Calculated properties

| Formula | Space group | System | Method | Remark | Cell volume per atom [A^3/atom] | observed |
|---|---|---|---|---|---|---|
| MgCd3Te4 | R3m | - | r2SCAN | - | 34.9 | - |
| In2SnBi2 | C2/m, no. 12 | +1% (100) biaxial strain | PET-MAD-S 1.6 (machine-learned potential) | doubtful: it relaxed to a cell whose proportions differ from the given one's by over 8% | 29.7 | - |
| Sr5LaMg2Ag4 | I4/mmm, no. 139 | - | PBEsol | - | 30.0 | - |
| TaRu5Si4 | P4/mmm, no. 123 | +0.75% (110) biaxial strain | r²SCAN+SOC | - | 13.1 | - |
| Ti3ZnAl2 | P4/mmm, no. 123 | - | r2SCAN | - | 15.7 | - |
| RbLi2F3 | Immm, no. 71 | - | HSE06 | - | 12.4 | - |
| Zr4B2TeSe | P-6m2, no. 187 | - | HSE06 | - | 18.2 | - |
| PbSn4Se5 | R-3m, no. 166 | - | HISS | - | 27.4 | - |
| Co3IrGeSi3 | R3, no. 146 | - | rev-vdW-DF2 | - | 11.9 | - |
| TaNb2Pd6Al3 | Cmmm, no. 65 | - | PBEsol | - | 14.8 | - |
| Sr3Zn3BiAs2H3 | R3, no. 146 | 10 GPa | PET-OMat-S (machine-learned potential) | - | 17.2 | - |
| Al2C | P-3m1 | - | HISS | - | 14.8 | - |
| LiAg2AlF6 | Fm-3m, no. 225 | - | HSE06 | - | 11.5 | - |
| CaAuSb | P6_3mc, no. 186 | - | HSE06 | - | 25.1 | CaAuSb (P63/mmc): volume = 23.85 Å³/atom (diffraction) |
| Rb2PbSe2O8 | R-3m | - | PBEsol | - | 16.2 | - |
| CaRuO4 | I4_1/a, no. 88 | -1% (001) biaxial strain | r2SCAN | - | 12.7 | - |